Calculated properties

At the r²SCAN+rVV10 shifted to the HSE06 gap level, monoclinic C₆H₁₀N₈O₁₂Sr (C2/c, no. 15) shows a refractive index nb at 589 nm of 1.59, a RI at 589 nm (42° from the c axis) of 1.99 and a refractive index for 589 nm light polarised at an angle of 21° to the a-axis of 2.33.
According to r2SCAN meta-GGA, Ca3Ag4Au4 (Immm) has an intraband plasma frequency of 4.16 eV, a root mean square (RMS) electron velocity on the Fermi surface of 6.79 ×10⁵ m/s, a ρ0λ product of 20.4 ×10⁻¹⁶ Ω m², a min. plasma freq. of 3.73 eV, a plasma frequency along the direction where it is highest of 4.74 eV and a ρλ along the most favorable axis of 16.8 ×10⁻¹⁶ Ω m².
According to r²SCAN+rVV10, monoclinic Ag₂Br₈Ce (C2/m, no. 12) has a shortest Br–Br distance of 2.35 Å, a minimum silver–bromine bond distance d_min of 2.61 Å and a minimum cerium–bromine bond distance d_min of 2.79 Å.
At the r2SCAN meta-GGA level, tetragonal HfIrRhSn (I4̄m2, no. 119) shows a mean Hf Bader volume of 12.3 Å^3, a mean Rh Bader volume of 17.7 Å^3, a mean Ir Bader volume of 21.0 Å^3 and a mean Sn Bader volume of 16.2 Å^3.
At the r2SCAN meta-GGA level, NbPtB (Cmcm) shows a C44 of 180 GPa, a C55 of 214 GPa and a C66 of 185 GPa.
According to r²SCAN+rVV10, monoclinic Cs₂HfTe₆Tm₂ (C2/m, no. 12) has a me* (DOS) of 0.99 m_e, a conduction-band effective DOS at 300 K of 2.5e+19 per cm³, an energy separation to the next conduction band of 0.25 eV, an effective mass of a hole (m*h) of 0.45 m_e, a density of states effective mass of holes of 1.2 m_e and a valence band effective density of states Nv at 300 K of 3.4e+19 per cm³.
At the r2SCAN meta-GGA level, monoclinic FKS₂Zr (P2₁/m, no. 11) shows a me* (DOS) of 3.1 m_e, a conduction-band effective DOS at 300 K of 1.3e+20 per cm³, an energy separation to the next conduction band of 0.26 eV, an effective mass of a hole (m*h) of 0.66 m_e, a density of states effective mass of holes of 2.8 m_e and a valence band effective density of states Nv at 300 K of 1.2e+20 per cm³.
At the r²SCAN shifted to the HSE06 gap level, monoclinic Ca₂O₆PtPu (C2/m, no. 12) shows a refractive index extrapolated to infinite wavelength of 2.52, an optical dielectric constant of 6.35, a refractive index n (λ = 589 nm) of 2.92, a long-wavelength Δn of 0.422, a birefringence Δn at 589 nm of 0.996 and an energy at which direct absorption first reaches 1 per micrometre of 1.71 eV.
According to r2SCAN meta-GGA, Cs2PbZrO4 (Pmmn) has a minimum zirconium–oxygen bond distance d_min of 1.94 Å, a minimum lead–oxygen bond distance d_min of 2.18 Å and a minimum cesium–oxygen bond distance d_min of 3.00 Å.
According to r²SCAN+U, monoclinic CaLa₂MoO₆ (P2₁/c, no. 14) has a mean Ca Bader volume of 10.8 Å^3, a mean La Bader volume of 18.5 Å^3, a mean Mo Bader volume of 10.4 Å^3 and a mean O Bader volume of 13.7 Å^3.
According to r²SCAN+rVV10, tetragonal AuLaSb₂ (I4/mmm, no. 139) has a CIE 1976 lightness of 80, a color coordinate a* of -3, a b* value of -1 and a colour coordinate C* (CIELAB) of 3.
At the r²SCAN+rVV10 level, Ca8Sb5As (I-4) (remark: metallic, and in good metals electrons carry most of the heat) shows a bulk modulus divided by modulus of rigidity of 2.09, a longitudinal sound velocity of 4.18 km/s, a shear wave velocity of 2.26 km/s, a Debye sound velocity vD of 2.52 km/s, a θD of 244 K and a minimum lattice thermal conductivity of 0.51 W m⁻¹ K⁻¹.
At the r2SCAN meta-GGA level, the 99Ru Mössbauer effect in orthorhombic RuSiTb (Pnma, no. 62) shows an isomer shift (IS) at the Ru site relative to Ru metal of -0.24 mm/s, an e²qQ for Ru of 0.59 mm/s, a Vzz(Ru) of 7.62 ×10²¹ V/m² and an EFG asymmetry parameter η at the Ru site of 0.12.
At the r²SCAN+rVV10 level, hexagonal Ba₃Bi₃Sr₂ (P6₃/mcm, no. 193) shows an interstitial electron count per f.u. of 0.29.
According to r2SCAN meta-GGA, rhombohedral MgSc₂Zn₁₆ (R3m, no. 160) has an intraband plasma frequency of 4.11 eV, a root mean square (RMS) electron velocity on the Fermi surface of 6.40 ×10⁵ m/s, a ρ0λ product of 19.7 ×10⁻¹⁶ Ω m², a min. plasma freq. of 4.03 eV, a plasma frequency along the direction where it is highest of 4.27 eV and a ρλ along the most favorable axis of 19.1 ×10⁻¹⁶ Ω m².
At the r2SCAN meta-GGA level, tetragonal AlMg₃Sn₄Sr₂ (P4̄m2, no. 115) shows an intraband plasma frequency of 4.38 eV, a root mean square (RMS) electron velocity on the Fermi surface of 9.59 ×10⁵ m/s, a ρ0λ product of 29.0 ×10⁻¹⁶ Ω m², a min. plasma freq. of 0.39 eV, a plasma frequency along the direction where it is highest of 5.35 eV and a ρλ along the most favorable axis of 19.5 ×10⁻¹⁶ Ω m².
At the r2SCAN meta-GGA level, hexagonal CaCdSn (P6̄2m, no. 189) shows a wavelength of the reflectance dip of 420 nm and a dip reflectivity R_dip of 55 %.
At the GW (G0W0 from r²SCAN) level, Sb2SeS2 (R-3m) shows a calculated Eg (direct) of 0.81 eV, a quasiparticle weight at the valence band maximum of 0.75, a quasiparticle weight at the conduction band minimum of 0.78, a calculated band-gap energy (incl. SOC) of 0.70 eV and a calculated minimum direct band gap with spin-orbit coupling of 0.70 eV. When Sb2SeS2 (alloy, Pnma) is measured, the band gap is 1.42 eV (film, optical transmission).
At the r²SCAN+rVV10 level, monoclinic AsSb₂Te₆Tl₃ (C2/m, no. 12) shows an energy separation between the two highest valence bands of 0.57 eV.
According to r²SCAN+rVV10, C11H9BrN4S (Pc) has a formation energy of 0.08 eV per atom.
According to HSE06 hybrid DFT, monoclinic Br₆Na₃V (C2, no. 5) has a calculated Eg (direct) of 2.79 eV.
At the r²SCAN+rVV10 level, Ag(C4H4N2)(NO2) (C2/c) shows a shear modulus μ of 6.2 GPa, a Young's modulus E of 17.1 GPa, a Poisson ratio of 0.38, a density ρ of 2.72 g cm⁻³, a modulus of hydrostatic compression of 20.7 GPa and an AU of 4.7.
At the r2SCAN meta-GGA level, tetragonal As₄Nb₅ (I4/m, no. 87) shows a shear modulus μ of 67.1 GPa, a Young's modulus E of 169 GPa, a Poisson ratio of 0.26, a density ρ of 7.46 g cm⁻³, a modulus of hydrostatic compression of 116 GPa and an AU of 0.68.
At the r2SCAN meta-GGA level, tetragonal PdTi₂V (P4/mmm, no. 123) shows a C11 of 181 GPa, a C12 of 118 GPa, a C13 of 109 GPa, a C33 of 232 GPa, a C44 of 69.1 GPa and a C66 of 57.2 GPa.
According to r2SCAN meta-GGA, rhombohedral Na₃PtPu₃S₈ (R3̄m, no. 166) has a net magnetization of 1.00 μB per atom.
According to r2SCAN meta-GGA, HoHTe (P-6m2) has a mean Ho Bader volume of 15.6 Å^3, a mean H Bader volume of 8.2 Å^3 and a mean Te Bader volume of 33.6 Å^3.
At the r2SCAN meta-GGA level, hexagonal FeSb₂Sc₃Zr₃ (P6̄2m, no. 189) shows a logarithmic volume derivative of the magnetic moment of 1.01 and a modulus of hydrostatic compression of 78.6 GPa.
According to r2SCAN meta-GGA, orthorhombic Ca₄Ga₃Ge (Pmm2, no. 25) has a real permittivity ε′ at 633 nm of 7.0 and an imaginary relative permittivity (2nk) at 633 nm of 16.
At the r2SCAN meta-GGA level, orthorhombic RuScV (Cmcm, no. 63) shows an intraband plasma frequency of 3.27 eV, a root mean square (RMS) electron velocity on the Fermi surface of 3.22 ×10⁵ m/s, a ρ0λ product of 15.9 ×10⁻¹⁶ Ω m², a min. plasma freq. of 2.51 eV, a plasma frequency along the direction where it is highest of 3.89 eV and a ρλ along the most favorable axis of 10.4 ×10⁻¹⁶ Ω m².
At the HSE06 hybrid DFT level, tetragonal BrCl₂Cs₂IPb (I4mm, no. 107) shows a calculated Eg (direct) of 3.18 eV, a calculated band-gap energy (incl. SOC) of 2.28 eV and a calculated minimum direct band gap with spin-orbit coupling of 2.28 eV.
At the r2SCAN meta-GGA level, CsNaCd3O4 (Cm) shows a formation energy of -1.28 eV per atom.
At the r²SCAN+rVV10 level, triclinic C₁₂H₁₄N₄O₃ (P1̄, no. 2) shows a bulk modulus divided by modulus of rigidity of 2.58, a longitudinal sound velocity of 3.61 km/s, a shear wave velocity of 1.83 km/s, a Debye sound velocity vD of 2.05 km/s, a θD of 292 K and a minimum lattice thermal conductivity of 0.93 W m⁻¹ K⁻¹.